Crystal	Space group	experiment	Functional	Result
BeK<sub>2</sub>O<sub>2</sub>	P2<sub>1</sub>/c	-	hybrid DFT (HSE06)	calculated minimum direct energy gap 4.78 eV; calculated E<sub>g</sub> (with SOC) 4.64 eV
CoPbRb<sub>2</sub>F<sub>6</sub>	C2/m	-	r2SCAN+U	calculated minimum direct energy gap 3.97 eV; calculated E<sub>g</sub> (with SOC) 3.80 eV
Th(NO<sub>3</sub>)<sub>2</sub>(OH)<sub>2</sub>·2H<sub>2</sub>O	C2/c	-	GW (G₀W₀@r2SCAN)	calculated minimum direct energy gap 7.38 eV; QP renormalization factor Z<sub>VBM</sub> 0.79; quasiparticle renormalization factor Z at the CBM 0.81; calculated E<sub>g</sub> (with SOC) 7.37 eV; calculated lowest direct energy gap with spin–orbit effects 7.37 eV
Pb2Te3	C2/c	-	hybrid DFT (HSE06)	calculated minimum direct energy gap 0.84 eV; calculated E<sub>g</sub> (with SOC) 0.41 eV; calculated lowest direct energy gap with spin–orbit effects 0.47 eV
LaSc3(BO3)4	C2/c	-	hybrid DFT (HSE06)	calculated minimum direct energy gap 6.52 eV; calculated E<sub>g</sub> (with SOC) 6.42 eV
Sn<sub>3</sub>MnCs<sub>2</sub>O<sub>8</sub>	R3m	-	hybrid DFT (HSE06)	calculated minimum direct energy gap 2.13 eV; calculated E<sub>g</sub> (with SOC) 2.13 eV
BaZnGeSe4	Ama2	band gap = 2.46 eV (powder)	hybrid DFT (HSE06)	calculated minimum direct energy gap 2.54 eV; calculated E<sub>g</sub> (with SOC) 2.28 eV; calculated lowest direct energy gap with spin–orbit effects 2.52 eV
Hg3UTe2Cl6	P21/c	Hg3UTe2Cl6 (monoclinic): band gap = 2.6 eV (approximate)	r2SCAN+rVV10	calculated minimum direct energy gap 1.08 eV; calculated E<sub>g</sub> (with SOC) 0.98 eV